Calculations on Ba2Pd4InSn (P-3m1, #164) with DFT (r2SCAN) (remark: metallic, and in good metals electrons carry most of the heat) yield a bulk over shear modulus of 2.37, a longitudinal sound speed of 3.42 km/s, a transverse sound speed of 1.77 km/s, a mean sound speed of 1.99 km/s, a Debye temperature of 200 K and a minimum lattice thermal conductivity of 0.44 W/(m K).
Measurements on LuRu2 (P63/mmc) find a Debye temperature of 250 K (calorimetric, T³ term of the low-temperature heat capacity). With DFT (r2SCAN), we obtain for C14 LuRu2 (remark: metallic, and in good metals electrons carry most of the heat) a bulk over shear modulus of 3.88, a longitudinal sound speed of 4.56 km/s, a transverse sound speed of 2.00 km/s, a mean sound speed of 2.25 km/s, a Debye temperature of 261 K and a minimum lattice thermal conductivity of 0.72 W/(m K).
With r²SCAN+rVV10, we obtain for C9H9N3O2 (P-1, #2) a bulk over shear modulus of 2.37, a longitudinal sound speed of 3.88 km/s, a transverse sound speed of 2.02 km/s, a mean sound speed of 2.26 km/s, a Debye temperature of 325 K and a minimum lattice thermal conductivity of 1.0 W/(m K).
With DFT (r2SCAN), we obtain for ZnAl10O16 (R3m, #160) a bulk over shear modulus of 1.84, a longitudinal sound speed of 9.65 km/s, a transverse sound speed of 5.41 km/s, a mean sound speed of 6.03 km/s, a Debye temperature of 854 K and a minimum lattice thermal conductivity of 2.6 W/(m K).
Calculations on Mg3Zr2Ga3 (Pmmm, #47) with DFT (r2SCAN) (remark: metallic, and in good metals electrons carry most of the heat) yield a bulk over shear modulus of 1.37, a longitudinal sound speed of 5.64 km/s, a transverse sound speed of 3.43 km/s, a mean sound speed of 3.79 km/s, a Debye temperature of 426 K and a minimum lattice thermal conductivity of 0.99 W/(m K).
With DFT (r2SCAN), we obtain for Na2ZnB6O11 (C2/c, #15) a bulk over shear modulus of 3.13, a longitudinal sound speed of 5.59 km/s, a transverse sound speed of 2.64 km/s, a mean sound speed of 2.98 km/s, a Debye temperature of 405 K and a minimum lattice thermal conductivity of 1.3 W/(m K).
Calculations on Sc2Au (Pnma, #62) with DFT (r2SCAN) (remark: metallic, and in good metals electrons carry most of the heat) yield a bulk over shear modulus of 2.51, a longitudinal sound speed of 4.31 km/s, a transverse sound speed of 2.20 km/s, a mean sound speed of 2.46 km/s, a Debye temperature of 265 K and a minimum lattice thermal conductivity of 0.63 W/(m K).
With r²SCAN+rVV10, we obtain for C8H10BrN3O2 (Cc, #9) a bulk over shear modulus of 2.66, a longitudinal sound speed of 3.97 km/s, a transverse sound speed of 1.99 km/s, a mean sound speed of 2.23 km/s, a Debye temperature of 313 K and a minimum lattice thermal conductivity of 0.98 W/(m K).
Calculations on Ca6Te5Se (C2/m) with r²SCAN+rVV10 yield a bulk over shear modulus of 1.51, a longitudinal sound speed of 4.36 km/s, a transverse sound speed of 2.59 km/s, a mean sound speed of 2.87 km/s, a Debye temperature of 272 K and a minimum lattice thermal conductivity of 0.54 W/(m K).
With DFT (r2SCAN), we obtain for SrFe2Ga3 (Cmcm, #63) (remark: metallic, and in good metals electrons carry most of the heat) a bulk over shear modulus of 1.61, a longitudinal sound speed of 4.75 km/s, a transverse sound speed of 2.76 km/s, a mean sound speed of 3.07 km/s, a Debye temperature of 347 K and a minimum lattice thermal conductivity of 0.83 W/(m K).
Calculations on LaYCo2 (Amm2, #38) with DFT (r2SCAN) (remark: metallic, and in good metals electrons carry most of the heat) yield a bulk over shear modulus of 2.28, a longitudinal sound speed of 3.41 km/s, a transverse sound speed of 1.79 km/s, a mean sound speed of 2.01 km/s, a Debye temperature of 210 K and a minimum lattice thermal conductivity of 0.48 W/(m K).
Calculations on RbLiMgS2 (I-4m2, #119) with DFT (r2SCAN) yield a bulk over shear modulus of 1.71, a longitudinal sound speed of 4.43 km/s, a transverse sound speed of 2.54 km/s, a mean sound speed of 2.82 km/s, a Debye temperature of 294 K and a minimum lattice thermal conductivity of 0.65 W/(m K).
With DFT (r2SCAN), we obtain for SrCoSn3 (I4mm, #107) (remark: metallic, and in good metals electrons carry most of the heat) a bulk over shear modulus of 2.34, a longitudinal sound speed of 3.92 km/s, a transverse sound speed of 2.05 km/s, a mean sound speed of 2.29 km/s, a Debye temperature of 236 K and a minimum lattice thermal conductivity of 0.53 W/(m K).
With DFT (r2SCAN), we obtain for Sc3Ag2Al7 (R-3m, #166) (remark: metallic, and in good metals electrons carry most of the heat) a bulk over shear modulus of 1.51, a longitudinal sound speed of 6.64 km/s, a transverse sound speed of 3.94 km/s, a mean sound speed of 4.36 km/s, a Debye temperature of 497 K and a minimum lattice thermal conductivity of 1.2 W/(m K).
Calculations on Cs2TeBr4Cl2 (I4/mmm, #139) with r²SCAN+rVV10 yield a bulk over shear modulus of 1.77, a longitudinal sound speed of 2.52 km/s, a transverse sound speed of 1.43 km/s, a mean sound speed of 1.59 km/s, a Debye temperature of 146 K and a minimum lattice thermal conductivity of 0.28 W/(m K).
With DFT (r2SCAN), we obtain for BaGe(SO4)2 (R-3m) a bulk over shear modulus of 3.20, a longitudinal sound speed of 4.53 km/s, a transverse sound speed of 2.13 km/s, a mean sound speed of 2.39 km/s, a Debye temperature of 303 K and a minimum lattice thermal conductivity of 0.89 W/(m K).
Calculations on Sc3MnB7 (Cmcm, #63) with DFT (r2SCAN) (remark: metallic, and in good metals electrons carry most of the heat) yield a bulk over shear modulus of 1.02, a longitudinal sound speed of 10.5 km/s, a transverse sound speed of 6.86 km/s, a mean sound speed of 7.52 km/s, a Debye temperature of 1046 K and a minimum lattice thermal conductivity of 2.9 W/(m K).
With DFT (r2SCAN), we obtain for LiGeNbO5 (Pnma, #62) a bulk over shear modulus of 2.07, a longitudinal sound speed of 6.35 km/s, a transverse sound speed of 3.44 km/s, a mean sound speed of 3.84 km/s, a Debye temperature of 496 K and a minimum lattice thermal conductivity of 1.4 W/(m K).
Calculations on Cs2(N3)Br (P4/mbm, #127) with r²SCAN+rVV10 yield a bulk over shear modulus of 1.92, a longitudinal sound speed of 2.86 km/s, a transverse sound speed of 1.58 km/s, a mean sound speed of 1.76 km/s, a Debye temperature of 176 K and a minimum lattice thermal conductivity of 0.38 W/(m K).
With DFT (r2SCAN), we obtain for Y3Mg8 (R-3m, #166) (remark: metallic, and in good metals electrons carry most of the heat) a bulk over shear modulus of 1.51, a longitudinal sound speed of 5.33 km/s, a transverse sound speed of 3.16 km/s, a mean sound speed of 3.50 km/s, a Debye temperature of 356 K and a minimum lattice thermal conductivity of 0.76 W/(m K).
Calculations on La6Mg5Al (Cmmm) with DFT (r2SCAN) (remark: metallic, and in good metals electrons carry most of the heat) yield a bulk over shear modulus of 1.68, a longitudinal sound speed of 3.83 km/s, a transverse sound speed of 2.21 km/s, a mean sound speed of 2.45 km/s, a Debye temperature of 233 K and a minimum lattice thermal conductivity of 0.47 W/(m K).
With DFT (r2SCAN), we obtain for Mg2InTaN4 (I-42m) a bulk over shear modulus of 2.22, a longitudinal sound speed of 6.08 km/s, a transverse sound speed of 3.22 km/s, a mean sound speed of 3.60 km/s, a Debye temperature of 448 K and a minimum lattice thermal conductivity of 1.2 W/(m K).
With DFT (r2SCAN), we obtain for BaSrAuGe2Si (Fmmm) (remark: metallic, and in good metals electrons carry most of the heat) a bulk over shear modulus of 1.44, a longitudinal sound speed of 4.22 km/s, a transverse sound speed of 2.53 km/s, a mean sound speed of 2.80 km/s, a Debye temperature of 282 K and a minimum lattice thermal conductivity of 0.59 W/(m K).
Calculations on CrPd3Au4 (Immm, #71) with DFT (r2SCAN) (remark: metallic, and in good metals electrons carry most of the heat) yield a bulk over shear modulus of 3.43, a longitudinal sound speed of 3.86 km/s, a transverse sound speed of 1.77 km/s, a mean sound speed of 1.99 km/s, a Debye temperature of 235 K and a minimum lattice thermal conductivity of 0.64 W/(m K).
In the lab, PbCl2 (Pnma) shows a longitudinal speed of sound of 2.698 km/s (orthorhombic, single crystal, 298 K, isotropic Hill average from single-crystal elastic constants, Brillouin scattering), a transverse speed of sound of 1.323 km/s (orthorhombic, single crystal, 298 K, isotropic Hill average from single-crystal elastic constants, Brillouin scattering) and a Debye temperature of 148.7 K (orthorhombic, 298 K, from elastic constants, from Hill average velocities, Brillouin scattering elastic constants). Calculations on orthorhombic PbCl2 with r²SCAN+rVV10 yield a bulk over shear modulus of 2.62, a longitudinal sound speed of 2.90 km/s, a transverse sound speed of 1.46 km/s, a mean sound speed of 1.64 km/s, a Debye temperature of 165 K and a minimum lattice thermal conductivity of 0.37 W/(m K).
Calculations on ordered Ba0.5Ca0.5F2 (I4_1/amd, #141) with DFT (r2SCAN) yield a bulk over shear modulus of 2.53, a longitudinal sound speed of 5.09 km/s, a transverse sound speed of 2.59 km/s, a mean sound speed of 2.90 km/s, a Debye temperature of 340 K and a minimum lattice thermal conductivity of 0.88 W/(m K).
With r²SCAN+rVV10, we obtain for C16H18S2 (P-1) a bulk over shear modulus of 2.08, a longitudinal sound speed of 3.80 km/s, a transverse sound speed of 2.06 km/s, a mean sound speed of 2.29 km/s, a Debye temperature of 326 K and a minimum lattice thermal conductivity of 1.0 W/(m K).
With DFT (r2SCAN), we obtain for La2YAl (P4/mmm) (remark: metallic, and in good metals electrons carry most of the heat) a bulk over shear modulus of 1.36, a longitudinal sound speed of 3.89 km/s, a transverse sound speed of 2.37 km/s, a mean sound speed of 2.62 km/s, a Debye temperature of 252 K and a minimum lattice thermal conductivity of 0.50 W/(m K).
With DFT (r2SCAN), we obtain for La2PdZn5 (Cmcm) (remark: metallic, and in good metals electrons carry most of the heat) a bulk over shear modulus of 3.31, a longitudinal sound speed of 3.79 km/s, a transverse sound speed of 1.76 km/s, a mean sound speed of 1.98 km/s, a Debye temperature of 216 K and a minimum lattice thermal conductivity of 0.55 W/(m K).
Calculations on P4O6S4 (I-4c2, #120) with r²SCAN+rVV10 yield a bulk over shear modulus of 1.56, a longitudinal sound speed of 2.94 km/s, a transverse sound speed of 1.73 km/s, a mean sound speed of 1.91 km/s, a Debye temperature of 214 K and a minimum lattice thermal conductivity of 0.50 W/(m K).
With DFT (r2SCAN), we obtain for Gd2WO6 (P2/c, #13) a bulk over shear modulus of 2.16, a longitudinal sound speed of 5.48 km/s, a transverse sound speed of 2.93 km/s, a mean sound speed of 3.28 km/s, a Debye temperature of 416 K and a minimum lattice thermal conductivity of 1.1 W/(m K).
Calculations on Ca5Pd2Ge (I4/mcm, #140) with DFT (r2SCAN) (remark: metallic, and in good metals electrons carry most of the heat) yield a bulk over shear modulus of 2.08, a longitudinal sound speed of 4.23 km/s, a transverse sound speed of 2.29 km/s, a mean sound speed of 2.55 km/s, a Debye temperature of 255 K and a minimum lattice thermal conductivity of 0.55 W/(m K).